Simulation summary

Q: What does r2SCAN+rVV10 give for Sb<sub>2</sub>AsTe [R-3m]?
A: The volume is 27.3 Å3/atom.

Task: estimate the r2SCAN+rVV10 result for Ba<sub>5</sub>P<sub>4</sub> [Pnma].
Answer: volume 32.2 Å3/atom
Experimentally, it has a volume of 32.10 Å³/atom (diffraction).

Q: What does r²SCAN give for LiBaPb2 [P21/m]?
A: The volume is 32.1 Å3/atom.

Task: estimate the r²SCAN result for lead metastannate [Fd-3m].
Answer: volume 15.0 Å3/atom
Experimentally, it has a volume of 15.39 Å³/atom (diffraction).

Task: estimate the r2SCAN+rVV10 result for GaHgCs<sub>2</sub>I<sub>3</sub> [Immm].
Answer: volume 43.8 Å3/atom

Q: What does r²SCAN give for Ta<sub>2</sub>TiScC<sub>4</sub> [P2/m]?
A: The volume is 11.1 Å3/atom.

Q: What does r²SCAN give for IrSr<sub>2</sub>BaO<sub>5</sub> [Immm]?
A: The volume is 15.2 Å3/atom.

Task: estimate the r2SCAN+U result for manganese tungstate [C2/c].
Answer: volume 11.9 Å3/atom
In the lab, MnWO4 (P2/c) shows a volume of 11.58 Å³/atom (diffraction).

Task: estimate the r²SCAN result for NaLi3Ti2O6 [C2/m].
Answer: volume 9.4 Å3/atom

Task: estimate the r²SCAN result for monoclinic Cs$_{2}$Rb$_{3}$KF$_{6}$ (cesium rubidium potassium fluoride) [No. 12].
Answer: volume 23.4 Å3/atom

Q: What does r2SCAN+rVV10 give for GeNb2Se6 [C2/m]?
A: The volume is 23.0 Å3/atom.

Task: estimate the r2SCAN+rVV10 result for KTl2SrBr5 [Cmc21].
Answer: volume 36.8 Å3/atom

Task: estimate the r2SCAN+U result for Ba2YNpO6 [C2/m].
Answer: volume 16.4 Å3/atom

Q: What does r²SCAN give for In<sub>3</sub>CuIr<sub>2</sub>Mg<sub>3</sub> [P-62m]?
A: The volume is 17.7 Å3/atom.

Task: estimate the r²SCAN result for AgPdBa<sub>6</sub> [R-3].
Answer: volume 53.8 Å3/atom

Task: estimate the r²SCAN result for Ti4NbRh3 [P4/mmm].
Answer: volume 15.3 Å3/atom